Computed values

formula & space group & case & experimental value & theory & remark & net moment [μB/atom] \\
\hline
RuCoPtNi & Pmmm & - & - & PBEsol & not the ground state & 0.60 \\
FeI2 & P-3m1 & -4.5% biaxial strain in the (0001) plane & - & r2SCAN & - & 0.00 \\
orthorhombic EuInRh & Pnma & - & saturation moment per atom = 2.233 μB (4 K, magnetisation at 5.5 T) & PBE+U & - & 2.35 \\
tetragonal B$_2$BaNi$_2$O$_6$ & I4/mcm & - & - & r2SCAN & - & 0.00 \\
hexagonal MoReTe$_4$ & P$\bar{6}$m2 & at 2 GPa & - & r2SCAN+rVV10 & - & 0.17 \\
tetragonal AlGaNi$_6$ & P4/mmm & under biaxial strain of +2% in the (001) plane & - & PBEsol & - & 0.17 \\
orthorhombic Ba$_4$CrCuO$_6$ & Cmcm & - & - & r2SCAN & - & 0.00 \\
hexagonal CoPd$_3$ & P$\bar{6}$m2 & at 2 GPa & CoPd3 (alloy, Fm-3m) at ambient pressure: saturation moment per atom = 0.85 μB (magnetic induction) & PBE & - & 0.67 \\
monoclinic Hf$_2$O$_8$TiV & P2/m & +3% shear, axes [001] and [010] & - & PBE & - & 0.08 \\
GdBi2O4Br & P4/mmm & - & - & PBE & - & 0.88 \\
Te$_2$V & - & atomically thin sheet & - & r2SCAN & doubtful & 0.44 \\
Mn2ZnCoGe2 & P-6m2 & - & - & r2SCAN & - & 1.22 \\